Simulation summary

When Sr2NBr [R-3m] is calculated with r2SCAN+D4, the calculated band gap is 2.22 eV.
When ZnIn2SnN4 [I-4] is calculated with TM, the calculated band gap is 0.00 eV.
We ran HSE06 on YSc4InN6 [P-3m1] and found that its calculated band gap is 1.34 eV.
We ran r2SCAN on β-HgS [F-43m] (+3% biaxial strain in the (001) plane, other dimensions held) and found that its calculated band gap is 0.00 eV. As measured, HgS (F-43m) has an optical gap of 0.54 eV (film, absorption edge from transmission and reflection).
When Pb4HgZnTe6 [P3m1] is calculated with B3LYP, the calculated band gap is 1.15 eV.
We ran HSE06 on Cr2Se3 [R-3c] and found that its calculated band gap is 0.50 eV.
We ran GLLB-SC on Sn3Se2I2 [C2/m] and found that its calculated band gap is 1.24 eV.
We ran HSE12s on NbVCN [P-6m2] and found that its calculated band gap is 0.00 eV.
We ran CAM-B3LYP on SnO2 [Fddd] and found that its calculated band gap is 6.38 eV. In experiments on SnO2 (phase not stated), the band gap is 3.5 eV (before swift heavy ion irradiation).
When Ti5Ta [P-1] is calculated with PBEsol, the calculated band gap is 0.00 eV.
When V2Fe [Fmmm] is calculated with r2SCAN+rVV10 (remark: doubtful), the calculated band gap is 0.00 eV.
When ZnAl2GeO6 [R3] (on the lattice of ZnAl2SnO6) is calculated with GW (G0W0 from HSE06), the calculated band gap is 5.99 eV.
We ran rev-vdW-DF2 on CrAs2 [C2/m] and found that its calculated band gap is 0.00 eV.
We ran HSE06 on BN [P-6m2] (-3% strain applied along the [1-100] axis) and found that its calculated band gap is 5.67 eV. Experiment gives unstrained BN (P-6m2) an optical gap of 6.04 eV (deep-UV cryogenic micro-photoluminescence of the exciton).
We ran GW (G0W0 from r2SCAN) on fluorite-type SrCl2 [Fm-3m] (-2.4% uniaxial strain along [110], other dimensions held) and found that its calculated band gap is 7.91 eV. Measurements on unstrained SrCl2 (Fm-3m) find a band gap of 7.5 eV.
When InGaO3 [Cmc21] (+0.75% strain applied along the [100] axis) is calculated with HSE06+D3(BJ), the calculated band gap is 3.35 eV. When unstrained InGaO3 (β-Ga2O3 type, C2/m) is measured, the band gap is 3.3 eV (approximate).